K2Pb2Si2O7(10-10) slab (space group P-3), 14.9 Å slab / HSE06+D3(BJ) / theoretical lowest direct bandgap 4.241 eV
zinc-blende gallium mononitride(110) slab, 11.3 Å slab / HSE06@PBE / theoretical lowest direct bandgap 2.615 eV; vs experiment: bulk GaN (F-43m): band gap 3.28 eV
InAl2P2As (space group P3m1), (11-20) surface, 6.0 Å film / HSE06@PBE / theoretical lowest direct bandgap 1.252 eV
2H-aluminium nitride(10-10) slab, 10.8 Å slab / rVV10 / theoretical lowest direct bandgap 2.664 eV; vs experiment: bulk AlN (P63mc): band gap 6.02 eV
α-germanium(II) sulfide / LDA / theoretical lowest direct bandgap 0.999 eV; vs experiment: smallest direct gap 1.6 eV (single crystal, room-temperature absorption)
hexagonal lithium zinc antimonide(10-10) slab, 15.5 Å slab / PBE / theoretical lowest direct bandgap 0.630 eV
hafnium zirconate(100) slab (space group Pmmn), 7.2 Å slab / HSE06@PBE / theoretical lowest direct bandgap 5.529 eV
quartz-type germanium oxide(0001) slab, 5.7 Å slab / PBEsol / theoretical lowest direct bandgap 2.134 eV; vs experiment: bulk GeO2 (hexagonal, quartz type, P3121): band gap 6.6 eV
cadmium dichloride (space group R-3m), nanosheet, number of layers: 1 / HSE06@PBE / theoretical lowest direct bandgap 5.239 eV; vs experiment: bulk CdCl2 (R-3m): band gap 6.4 eV (single crystal, near-normal-incidence reflectance)
HfSn3S8 (space group P-3m1), nanosheet, 2-layer-thick film / HSE06@PBE / theoretical lowest direct bandgap 1.905 eV
Sc2Ge2S5 (space group P-3m1) / HSE06 / theoretical lowest direct bandgap 1.377 eV
CdZnTe2 (space group P3m1) / HSE06@PBE / theoretical lowest direct bandgap 1.388 eV